When LiF (Fm-3m) is measured, the electronic permittivity is 1.9 (from n squared). LiF in Fm-3m was studied in revPBE+D3, where its electronic dielectric constant equals 2.05.
monoclinic double perovskite NbInSr2O6 was studied in PBE0, where its electronic dielectric constant equals 4.08.
Experimentally, CdSiAs2 (I-42d) has an electronic permittivity of 11.6 (in the basal plane). Within r2SCAN with spin-orbit coupling, chalcopyrite CdSiAs2 in I-42d, no. 122 (r²SCAN-relaxed geometry) (remark: by independent particles and with the shift to HSE06's gap) is found to have an electronic dielectric constant of 10.7.
orthorhombic PbCsBr3 was studied in BLYP, where its electronic dielectric constant equals 4.00.
the calcium gallium oxide CaGa2O4 in Pna21, no. 33 (at the r2SCAN+D4 geometry) was studied in DFT-r2SCAN, where its electronic dielectric constant equals 3.30.
In the lab, ZrO2 (P42/nmc) shows an electronic permittivity of 4.9 (tetragonal, average over directions). Within DFT-HSE06, ZrO2 in P42/nmc (on the r2SCAN structure) (remark: on the structure from r²SCAN) is found to have an electronic dielectric constant of 4.74.
Experimentally, GaLiO2 (Pna21) has an electronic permittivity of 3.02 (along c, by spectroscopic ellipsometry). Within DFT (LDA), β-GaLiO2 is found to have an electronic dielectric constant of 3.34.
Within DFT-r2SCAN, the zinc tungsten oxide ZnWO4 in P2/c, no. 13 is found to have an electronic dielectric constant of 4.85.
orthorhombic Ta2CaO6 was studied in DFT-PBEsol, where its electronic dielectric constant equals 5.00.
Li2GeO3 in Cmc21, no. 36 (r²SCAN-relaxed geometry) was studied in DFT-HSE06 (remark: on the structure from r²SCAN), where its electronic dielectric constant equals 2.77.
kotoite-type Mg3B2O6 was studied in DFT-r2SCAN, where its electronic dielectric constant equals 2.75.
CdCl2-type FeCl2 was studied in HSE06+D3 (remark: D3 may have made this false), where its electronic dielectric constant equals 3.41.